{"compound": "TaSe2 (tantalum(IV) selenide)", "space_group": "P63/mmc", "system": "free-standing 2D crystal, 1L", "method": "DFT (PBE)", "remark": "doubtful: it includes the strain energy of another functional's geometry", "cleavage energy [J/m2]": -0.08}
{"compound": "ZnSiTe3", "space_group": "R3m", "system": "free-standing 2D crystal, 1L", "method": "rev-vdW-DF2", "mean distance to the nearest neighbour [Å]": 2.727, "height between the outermost atoms [Å]": 6.730, "lattice constant a [Å]": 3.884}
{"compound": "GaAl4P5", "space_group": "I-4", "system": "(100) surface, 4.4 Å film", "method": "r2SCAN meta-GGA", "calculated band gap [eV]": 0.92}
{"compound": "SnSi2Ge3", "space_group": "I-4m2", "method": "PET-OMAD-S (machine-learned potential)", "volume [Å³/atom]": 23.4}
{"compound": "(110)-oriented NaCl-type indium(II) telluride surface", "system": "slab thickness = 4.4 Å", "method": "DFT-LDA", "work function [eV]": 4.63}
{"compound": "6H-ZnS", "space_group": "P63mc", "system": "(10-10) surface, 7.8 Å film", "method": "HSE06@PBE", "calculated band gap [eV]": 1.99, "measured": "bulk ZnS (6H, P63mc): band gap 3.84 eV"}
{"compound": "Ir4SiGe3", "space_group": "R3", "system": "neutral Ge-on-Si antisite, 32-atom cell", "method": "r2SCAN meta-GGA", "mean outward shift of the defect site's first shell of neighbours [Å]": 0.030, "largest shift of a host atom [Å]": 0.072}
{"compound": "CdI2-type magnesium dibromide", "system": "free-standing 2D crystal, 3L", "method": "r2SCAN+D3(BJ)", "ionization energy [eV]": 7.71}
{"compound": "AlGa2N3", "space_group": "Cmc21", "system": "O substituting for N (next to 2 Al and 2 Ga), 16.7% O", "method": "DFT (PBEsol)", "remark": "doubtful: the moment doesn't fit the electron count, so bands are partly filled on this k-mesh", "calculated widest gap near the Fermi level [eV]": 1.755, "calculated gap between filled and empty levels [eV]": 0.000, "measured": "AlGa2N3 (alloy, P63mc): band gap 4.09 eV (film, photoluminescence peak)"}
{"compound": "InAlO3", "space_group": "R32", "method": "WC", "remark": "doubtful: it includes the strain energy of another functional's geometry", "formation energy [eV/atom]": -2.38}
{"compound": "ScBiSSeTe", "system": "neutral selenium antisite on the sulfur site (Se(S)) (next to 2 Bi and 4 Sc) in a sheet, 20-atom supercell, referenced to the pure elements", "method": "DFT-LDA", "formation energy [eV]": 0.39}
{"compound": "In3GaTeSe3", "space_group": "P3m1", "system": "substitutional arsenic impurity at the selenium site (As(Se)) (site 1 of 3), substitution level 1/12", "method": "r2SCAN+D3(BJ)", "remark": "doubtful", "substitution energy [eV]": 1.25}
{"compound": "(001)-oriented rock-salt rubidium chloride surface", "space_group": "Fm-3m", "system": "slab thickness = 9.8 Å", "method": "DFT (PBEsol)", "ionization energy [eV]": 6.05}
{"compound": "(010)-oriented Fe3NiSi2 surface", "space_group": "Amm2", "system": "slab thickness = 5.8 Å", "method": "DFT (PBEsol)", "net magnetic moment [μB/atom]": 1.00}
{"compound": "TiAu4", "space_group": "I4/m", "system": "(110) surface, 4.5 Å film", "method": "EAM (force field)", "surface energy [J/m2]": 1.15}
{"compound": "LaTiGe2", "space_group": "Cmcm", "system": "(001) surface, 4.1 Å film", "method": "r2SCAN meta-GGA", "density of states within about 0.2 eV of the Fermi level [states/eV per atom]": 1.094}
{"compound": "2H-WSSe", "system": "free-standing 2D crystal, 2L", "method": "r2SCAN+D3(BJ)", "remark": "doubtful", "ionization energy [eV]": 4.48}
{"compound": "cubic BaZrO3", "space_group": "Pm-3m", "system": "Sn substituting for Zr, 1 in 8", "method": "DFT (PBE)", "calculated widest gap near the Fermi level [eV]": 3.313, "calculated gap between filled and empty levels [eV]": 3.313, "measured": "undoped BaZrO3 (perovskite, Pm-3m): band gap 5.0 eV (powder, optical spectroscopy)"}
{"compound": "NiGa2S4", "system": "Sn substituting for Ga in a sheet, 1 in 8", "method": "PET-OMat-S (machine-learned potential)", "remark": "not the ground state", "substitution energy [eV]": 1.60}
{"compound": "(010)-oriented WGeSi surface", "space_group": "Cmmm", "system": "slab thickness = 16.2 Å", "method": "r2SCAN meta-GGA", "density of states within about 0.2 eV of the Fermi level [states/eV per atom]": 0.323}
{"compound": "In3GaAl2N6", "space_group": "P1", "system": "substitutional carbon impurity at the nitrogen site (C(N)) (site 2 of 6), substitution level 1/12", "method": "r2SCAN meta-GGA", "substitution energy [eV]": 3.75}
{"compound": "Sc4FeCo3Rh4", "space_group": "P2/m", "method": "DFT (PBE)", "net magnetic moment [μB/atom]": 0.45}
{"compound": "LaCu2", "space_group": "P6/mmm", "system": "Y substituting for La, 1 in 12", "method": "DFT (PBE)", "density of states within about 0.4 eV of the Fermi level [states/eV per atom]": 0.650}
{"compound": "In3Al2P2As3", "space_group": "Cm", "method": "DFT (PBEsol)", "mean electron effective mass [m_e]": 0.06}
{"compound": "TaMo5", "space_group": "P4/mmm", "method": "MACE-MPA-0 (machine-learned potential)", "volume [Å³/atom]": 16.1}
{"compound": "InGa2Se2S", "space_group": "Cm", "method": "PBE+D3(BJ)", "mean electron effective mass [m_e]": 0.12}
{"compound": "RuFe", "space_group": "Pm-3m", "method": "CHGNet 0.3.0 (machine-learned potential)", "volume [Å³/atom]": 12.8}
{"compound": "FeNi2", "space_group": "I4/mmm", "system": "(100) surface, 6.3 Å film", "method": "EAM (force field)", "surface energy [J/m2]": 2.06}
{"compound": "6R-PbI2", "space_group": "R-3m", "system": "sheet, 1 layer", "method": "PBE+D3(BJ)", "formation energy [eV/atom]": -0.87}
{"compound": "β-carborundum", "method": "DFT (PBE)", "lattice constant a [Å]": 4.386, "density [g/cm³]": 3.156, "mean distance to the nearest neighbour [Å]": 1.899, "mean distance from C to its 4 nearest neighbours [Å]": 1.899, "measured": "a = 4.36 Å (3C, 298 K), density 3.2 g/cm³ (β, powder)"}
{"compound": "SrHg", "system": "(110) film, about 8 Å thick", "method": "DFT (PBE)", "density of states within about 0.2 eV of the Fermi level [states/eV per atom]": 0.919}
{"compound": "rock-salt sodium fluoride", "space_group": "Fm-3m", "method": "SevenNet-l3i5 (machine-learned potential)", "formation energy [eV/atom]": -2.76, "measured": "formation enthalpy -576.6 kJ/mol (villiaumite)"}